DFT results

| formula | space group | case | method | average volume per atom [Å³/atom] | experiment |
|---|---|---|---|---|---|
| LaSe2 | Immm | +1.5% biaxial strain in the (010) plane | vdW-DF3-opt2 | 29.5 | - |
| alpha-tellurium(IV) oxide | #92 | uniaxial strain ε = +2.4% along [100] | PBEsol | 14.6 | unstrained TeO2 (P41212): volume = 14.70 Å³/atom (diffraction) |